Computed values

Calculations on a Pd_i (q = 0) center in EuCoPdAl9 in P-6m2 (24-atom supercell, elemental reference states) with PBEsol yield a formation energy of -0.6 eV.
With MACE-MPA-0 (machine-learned potential), we obtain for α-lithium aluminate in R-3m a formation energy of -2.9 eV per atom. When LiAlO2 (P41212) is measured, the formation enthalpy is -1190 kJ/mol (298 K, Kubaschewski's thermochemical tables).
With r²SCAN, we obtain for NbWHfTiO8 in Pm a formation energy of -2.9 eV per atom.
With PBE, we obtain for the (11-20) surface of RuIr in R-3m (5.4 Å film) a near-Fermi-level density of states (DOS, window half-width ≈ 0.2 eV) of 1.275 states/eV per atom.
Calculations on Ti2RuCu in P4/mmm with r²SCAN yield a near-Fermi-level density of states (DOS, window half-width ≈ 0.2 eV) of 0.922 states/eV per atom and a Fermi-surface average of v_F of 2.754 10⁵ m/s.
Calculations on a Nb_Mo (q = 0) center in NbVMo2S8 in P-6m2 (36-atom host supercell) with rVV10 yield a near-Fermi-level density of states (DOS, window half-width ≈ 0.4 eV) of 0.413 states/eV per atom, a spin polarisation near the Fermi level of -13.86 %, a total spin magnetic moment of the cell of 2.646 Bohr magnetons and a max. atomic spin moment m_s of 0.768 Bohr magnetons.
Calculations on a neutral C-on-N antisite in HfTi3CN in Amm2 (24-atom cell) with PBEsol yield an avg. 1NN radial relaxation around the defect (+ outward, − inward) of 0.023 Å and a largest displacement of a host atom of 0.033 Å.
Calculations on Fe2P-type barium chloride with PBE0@PBE yield a calculated band gap E_g of 6.6 eV.
With PBE+D3(BJ), we obtain for a sheet of InSb2Se4Br in C2/m (1 layer) an average nearest-neighbor distance of 2.710 Å, a thickness d from the bottommost to the topmost atom of 6.019 Å, a lattice parameter a of 4.015 Å and a length of lattice vector b of 17.03 Å.
Calculations on C substituting for N (4-fold site) in LiGe2N3 in Cmc21 (1 in 18) with PBEsol yield a total spin magnetic moment of the cell of 1 Bohr magnetons and a max. atomic spin moment m_s of 0.401 Bohr magnetons.
With r²SCAN, we obtain for GeSi3C in Cm a calculated band gap E_g of 0.0 eV.
Calculations on Ti2GaSi(010) surface in Pmc21 (thickness t = 15.3 Å) with PBEsol yield a calculated band gap E_g of 0.0 eV.
With PBEsol, we obtain for a V_B (q = 0) center (site 2 of 4) in TaMnB4 in R3m (24-atom simulation cell, +1% equibiaxial strain parallel to (0001)) a near-Fermi-level density of states (DOS, window half-width ≈ 0.4 eV) of 0.448 states/eV per atom, a spin polarisation near the Fermi level of 17.47 %, a total spin magnetic moment of the cell of 4.475 Bohr magnetons and a max. atomic spin moment m_s of 1.359 Bohr magnetons.
With LDA, we obtain for an In_Sn center in TiSn2Se6 in P-3m1 (1 of 8 replaced) (remark: doubtful) a total spin magnetic moment of the cell of 0.000 Bohr magnetons and a max. atomic spin moment m_s of 0.000 Bohr magnetons.
Calculations on RhCo2 in P-3m1 with SevenNet-0 (machine-learned potential) yield a softest optical mode frequency at q = 0 (negative if unstable) of 55.57 cm-1.
Calculations on rock-salt rubidium hydride(110) surface in Fm-3m (thickness t = 4.2 Å) with PBEsol yield a calculated band gap E_g of 2.4 eV. Measurements on bulk RbH (Fm-3m) find a band gap of 4.91 eV (powder, optical transmission).
Calculations on D024 TiNi3(0001) surface (thickness t = 18.7 Å) with PBEsol (remark: doubtful) yield a near-Fermi-level density of states (DOS, window half-width ≈ 0.2 eV) of 0.300 states/eV per atom.
Calculations on RbGa3 in I-4m2 with PET-OMat-S (machine-learned potential) yield an average volume per atom of 26 Å3/atom.
Calculations on a V_Li (q = 0) center in LiTiPO5 in Pnma (32-atom supercell, elemental reference states) with PBE (remark: doubtful: it includes the strain energy of another functional's geometry) yield a formation energy of 5.2 eV.
With PBE, we obtain for CsCl-type LiPd an average volume per atom of 13 Å3/atom. When it is measured, the volume is 13.19 Å³/atom (diffraction).
Calculations on the (010) surface of TaWMo in Fmm2 (11.5 Å film) with PBE yield an average nearest-neighbor distance of 2.734 Å, a geometric slab thickness excluding atomic radii of 9.263 Å and a shortest interatomic distance d_min of 2.693 Å.
Calculations on osbornite (titanium nitride) with PBEsol yield a near-Fermi-level density of states (DOS, window half-width ≈ 0.2 eV) of 0.422 states/eV per atom and a Fermi-surface average of v_F of 7.067 10⁵ m/s.
Calculations on Nb substituting for Ti in HfTiO4 in P21212 (1 in 4) with r²SCAN yield a lattice parameter a of 4.732 Å, a length of lattice vector b of 5.115 Å, a c of 5.653 Å, a mean dopant-site bond length (CN = 6) of 2.014 Å and a relative change in volume per atom of 1.899 %.
Calculations on a Fe_Cu center (12-fold site) in cuprostibite (dicopper antimonide) (1 of 16 replaced) with r²SCAN yield a near-Fermi-level density of states (DOS, window half-width ≈ 0.4 eV) of 0.315 states/eV per atom, a spin polarisation near the Fermi level of -13.65 % and a max. atomic spin moment m_s of 2.483 Bohr magnetons.